First-principles data

According to TM, CoNi₇Si₂Ge₂ [Pm] (P = 5 GPa) has a density of states within about 0.4 eV of the Fermi level of 0.456 states/eV per atom.

At the r2SCAN+D4 level, C16H2Br2F10N4 [P-1] (at 6 GPa) shows an electron effective mass of 3.05 m_e.

At the HSE06 level, Hf₇Co₆ [R-3m] (lattice parameters set to Nb₇Co₆ values) shows a density of states within about 0.4 eV of the Fermi level of 0.498 states/eV per atom.

At the rSCAN level, SrPdAs₂O₆ [R3m] shows a hole mass (harmonic mean over directions) of 5.523 m_e.

According to r2SCAN, cadmium niobate [C2/m] (remark: doubtful) has a hole mass (harmonic mean over directions) of 1.914 m_e.

At the HSE06 level, ZrGeO4 [I41/a] (+6.75% shear strain between [100] and [001]) shows a mean distance to the nearest neighbour of 1.826 Å, a shortest distance from O to its first shell of neighbours of 1.766 Å and a longest distance from O to its first shell of neighbours of 1.770 Å.

According to bond-order (force field), Cd2SeTe [P-4m2] has a bulk modulus of 44 GPa.

At the vdW-DF2 level, Ga₄Al₃P₂As₅ [Imm2] shows a calculated band gap of 1.31 eV.

According to CHGNet 0.3.0 (machine-learned potential), La₃Mn₂O₇ [I4/mmm] has an elastic constant C11 of 138.2 GPa, an elastic constant C12 of 101.8 GPa, an elastic constant C13 of 84.06 GPa, an elastic constant C33 of 163.8 GPa and an elastic constant C44 of -23.13 GPa.

According to SevenNet-l3i5 (machine-learned potential), Ti₃SiC [Cmcm] has a shear modulus (Hill average) of 73.60 GPa, a Young's modulus (Hill average) of 191.8 GPa, a Poisson's ratio (Hill average) of 0.303, a longitudinal speed of sound in a polycrystal of 7.616 km/s, a transverse speed of sound in a polycrystal of 4.052 km/s and an elastic Debye temperature of 564.6 K.

According to PBEsol, Sn2Cd3Se3Te2 [R3m] has a calculated smallest direct gap of 0.920 eV.

At the PBEsol level, Ag₇Ni₂ [I4/mmm] (relaxed from Immm) shows a volume of 15.2 Å³/atom.

At the r2SCAN level, Hg5Cu3 [P4/mmm] shows a volume of 18.1 Å³/atom.

According to HSE06, a 2D sheet of ordered SnSe₀.₅Te₀.₅ (strained -2.4% along both in-plane axes) has a calculated band gap of 0.44 eV.

According to r2SCAN+rVV10, MnRuBr6 [C2/m] (-2.4% biaxial strain in the (010) plane, other dimensions held) has a density of states within about 0.2 eV of the Fermi level of 0.396 states/eV per atom, a spin polarisation near the Fermi level of -15.99 %, a largest spin moment on one atom of 4.343 μB, an energy relative to the unstrained cell of 7.836 meV/atom and a mean in-plane stress, positive in tension of -1.957 GPa.

At the r2SCAN level, MoSi2 [Cmcm] shows a density of 6.201 g/cm³, a mean distance to the nearest neighbour of 2.580 Å, a lattice constant a of 3.216 Å, a lattice constant b of 12.36 Å, a lattice constant c of 4.101 Å and a mean distance from the Mo site to its 10 nearest neighbours of 2.621 Å. In the lab, MoSi2 (tetragonal, I4/mmm) shows a density of 6.24 g/cm³ (X-ray density).

According to HSE06+BSE, AgBC₄PN₃ [R3m] (uniaxial strain ∥ [11-20]: -2.4%) has a binding energy of the lowest direct exciton of 2.822 eV and an energy of the lowest bright exciton of 3.623 eV.

At the PBEsol+SOC level, chromium monoxide [P4₂/mmc] shows a largest spin moment on one atom of 3.017 μB and a largest orbital moment on one atom, in size of 0.014 μB.

At the optB88-vdW level, CH4N2Se [P21212] shows an electron effective mass of 1.29 m_e.

According to AM05, CsCd₄Bi₃ [P4/mmm] (uniaxial strain ∥ [110]: +1.2%) has a density of states within about 0.2 eV of the Fermi level of 0.186 states/eV per atom.

According to r2SCAN+D3(BJ), O [P41212] (at 6 GPa) has a volume of 12.1 Å³/atom.

At the AM05 level, Mo₂IrNiSi₂ [F-43m] (P = 8 GPa) shows a density of states within about 0.4 eV of the Fermi level of 0.913 states/eV per atom.

According to HSE06, Sr₃CdSb₂O₉ [P-3m1] (lattice parameters set to Sr₃ZnSb₂O₉ values) has a mean distance to the nearest neighbour of 2.109 Å and a mean distance from the Cd site to its 6 nearest neighbours of 2.133 Å.

According to OFR2, B2 cadmium(II) telluride has a volume of 25.9 Å³/atom. Experimentally, CdTe (F-43m) has a volume of 34.01 Å³/atom (diffraction).